First-principles data

Hf2SrRaO6 (Cmcm, orthorhombic) / r2SCAN / calculated least direct gap: 4.35 eV
Li4TeO5 (P-1, triclinic) / HSE06 / calculated least direct gap: 5.08 eV
AgLuTe2 (R-3m) / HSE06 / calculated least direct gap: 2.55 eV
K2TlCl3 (Cmmm) / HSE06 / calculated least direct gap: 4.54 eV / calculated band gap with spin-orbit coupling: 3.47 eV
Ba2GeI6 (P-3, trigonal) / HSE06 / calculated least direct gap: 3.39 eV
Ca2PI (R-3m) / HSE06 / calculated least direct gap: 2.73 eV
perovskite RhLaO3 / HSE06 / calculated least direct gap: 2.14 eV [measured: band gap 1.35 eV]
Föppl-structure Li2O2 / HSE06 / calculated least direct gap: 4.68 eV / density: 2.38 g/cm³ [measured: optical gap 3.0 eV (powder, 295 K, UV/Vis diffuse reflectance), density 2.3 g/cm³]
TiK2O3 (Cmc21, orthorhombic) / r2SCAN+rVV10 / calculated least direct gap: 4.43 eV
CuLu2TlTe4 (R3m, rhombohedral) / HSE06 / calculated least direct gap: 1.67 eV
Cu2O2S (I-4) / HSE06 / calculated least direct gap: 2.39 eV
Pd3Nb2Se8 (Pbam, orthorhombic) / HSE06 / calculated least direct gap: 1.08 eV